1. trigonal Ga<sub>2</sub>In<sub>2</sub>S<sub>3</sub>Se (space group P3m1), V<sub>Ga</sub><sup>×</sup> center (site 2 of 2), 32-atom host supercell, chemical potentials taken from the elemental phases: SevenNet-l3i5+D3(BJ) (machine-learned potential) formation energy 2.14 eV
2. In2GaP3 (space group I-4m2), Mg substituting for Ga, under -1% of biaxial strain in the (001) plane (on the ordered crystal's own axes), 1 in 5: PW91 (remark: doubtful: it includes the strain energy of another functional's geometry) substitution energy 0.47 eV
3. BiSb<sub>3</sub>Te<sub>3</sub>Se<sub>3</sub>, sheet: DFT (LDA) (remark: doubtful: it includes the strain energy of another functional's geometry) energy of mixing from BiSb3Te6 and BiSb3Se6 as such sheets 11.34 meV/atom
4. rhombohedral ordered Sc<sub>0.5</sub>Al<sub>0.5</sub>N (space group R3m), (11-20) slab, 11.5 Å thick film: DFT (PBE) surface energy 1.33 J/m2
5. monoclinic Bi<sub>3</sub>SbSeTe<sub>5</sub> (space group Cm), sheet, 2L: rVV10 (remark: doubtful) ionization potential 5.36 eV
6. ferroelectric LiNbO3 (space group R3c), (11-20) surface, 5.2 Å film: DFT (r2SCAN) (remark: doubtful: it includes the strain energy of another functional's geometry) surface energy 1.05 J/m2
7. tetragonal HfBaO<sub>2</sub>S (space group P4mm): DFT (PBE) calculated widest gap near the Fermi level 2.986 eV, calculated gap between filled and empty levels 2.986 eV
8. trigonal ordered Cd<sub>0.5</sub>Zn<sub>0.5</sub>Se (space group P3m1), (11-20) slab, 4.1 Å thick film: DFT (LDA) calculated band gap 2.34 eV [lab value: bulk Cd0.5Zn0.5Se (alloy, F-43m): band gap 2.1 eV (experimental value quoted from Adachi's 2009 compilation)]